Ge1 Li2 Se3 in P21/c, #14
functional: HSE
theoretical minimum direct energy gap: 2.66 eV
theoretical energy gap including spin-orbit interaction: 2.45 eV

Bi1 Ru1 S1 in P21/c, #14
functional: HSE
theoretical minimum direct energy gap: 1.04 eV
theoretical energy gap including spin-orbit interaction: 0.84 eV

Li4MoO5 in P-1
functional: HSE
theoretical minimum direct energy gap: 4.23 eV

lithium scandate in I41/amd, #141
functional: HSE
theoretical minimum direct energy gap: 5.86 eV
density ρ: 3.43 g cm⁻³

germanium monoselenide in Pca21, #29
functional: HSE
theoretical minimum direct energy gap: 1.14 eV
experiment: GeSe (Pnma): smallest direct gap 1.15 eV (single crystal, room-temperature absorption)

Ca1 O5 Si1 Sn1 in C2/c, #15
functional: HSE
theoretical minimum direct energy gap: 5.43 eV

Ba2 F4 O3 W1 in Cc, #9
functional: HSE
theoretical minimum direct energy gap: 5.34 eV

majindeite (Mg2Mo3O8)
functional: HSE
theoretical minimum direct energy gap: 3.04 eV
density ρ: 5.46 g cm⁻³

Ag2Ga2SeS3 in C2
functional: HSE
theoretical minimum direct energy gap: 2.06 eV

Be2 Mg1 Se4 Zn1 in I-4, #82
functional: HSE
theoretical minimum direct energy gap: 3.60 eV

Rb2PbSe3 in C2/m
functional: r2SCAN+rVV10
theoretical minimum direct energy gap: 1.05 eV

Mg21 O26 Ti6 in Fm-3m, #225
functional: HSE
theoretical minimum direct energy gap: 1.28 eV